We ran DFT-PBEsol on ilmenite-type calcium tin oxide (-0.5% [0001] uniaxial strain) and found that its energy relative to the unstrained cell is 0.200 meV/atom and its uniaxial stress, positive in tension is -0.706 GPa.
We ran DFT-PBEsol on rhombohedral TeSO6 (#148) (under 3 GPa) and found that its lowest optical phonon at the zone centre (negative if imaginary) is 250.1 cm⁻¹, its mean electronic relative permittivity is 6.150 and its long-wavelength refractive index (mean over directions) is 2.480.
We ran PET-OMat-S (machine-learned potential) on rhombohedral nickel monoxide (#166) (-1% [11-20] uniaxial strain) and found that its volume is 9 Å³ per atom. Measurements on unstrained NiO (Fm-3m) find a volume of 9.11 Å³/atom (diffraction).
When tetragonal CrMoO6 (#99) is calculated with DFT-PBE, the formation energy is -1.7 eV per atom.
We ran DFT (LDA) on SnPt2S6 (P-31m) and found that its hole mass (harmonic mean over directions) is 0.717 m_e.
When orthorhombic ZrPtSi2 (#26) is calculated with PW91, the density of states within about 0.2 eV of the Fermi level is 0.519 states/eV per atom.
We ran DFT-PBE on IrCoGeSi (P21) (remark: doubtful) and found that its density of states within about 0.2 eV of the Fermi level is 0.263 states/eV per atom.
When monoclinic CuInI4 (#10) is calculated with r²SCAN+D4, the formation energy is -0.6 eV per atom.
We ran mBJ on tetragonal CdGeO2 (#99) (under 1 GPa) and found that its hole mass (harmonic mean over directions) is 0.997 m_e.
When monoclinic GaAlS3 (#8) is calculated with AM05 (remark: doubtful), the hole mass (harmonic mean over directions) is 0.874 m_e.
When orthorhombic ordered Hf0.5Ti0.5Ge (#51) ((001) plane strained biaxially by +1%) is calculated with DFT-PBEsol, the volume is 17 Å³ per atom.
We ran DFT-PBEsol on Li4Fe4As3Bi (P4mm) (no spin) and found that its density of states within about 0.4 eV of the Fermi level is 0.679 states/eV per atom and its energy relative to the ferromagnetic start is 5.44 meV per Fe atom.